Calculated properties

the (100) Co2P2Zr surface (I4/mmm) (7.3 Å thick) was studied in DFT (LDA), where its calculated E_gap equals 0.0 eV. The (110) surface of BaMgGe (P213) (5.1 Å film) was studied in hybrid DFT (HSE06), where its calculated E_gap equals 0.8 eV. Within hybrid DFT (HSE06), the (11-20) AsSSc2 surface (R-3m) (5.6 Å thick) is found to have a calculated E_gap of 0.0 eV. Within hybrid DFT (HSE06), the (100) ordered PbS0.2Se0.4Te0.4 surface (Immm) (8.8 Å thick) is found to have a calculated E_gap of 1.1 eV. Within HISS, a slab cut parallel to the (101) plane of AgCu3Pd2 (parent-cubic {310} orientation, thickness of about 8 Å, with replacement of the outermost copper by nickel) is found to have a calculated E_gap of 0.0 eV. Experiment gives bulk Br2Hg (Cmc21) a band gap of 3.3 eV. An atomically thin sheet of Br2Hg (P-3m1) (layer count 4) was studied in HSE06+D3, where its calculated E_gap equals 2.8 eV. Within DD-RSH-CAM, Ba2Lu2O5 (C2/m) is found to have a calculated E_gap of 5.9 eV. the (001) GaLiO6Si2 clinopyroxene surface (C2/c) (7.4 Å thick) was studied in HISS, where its calculated E_gap equals 4.9 eV.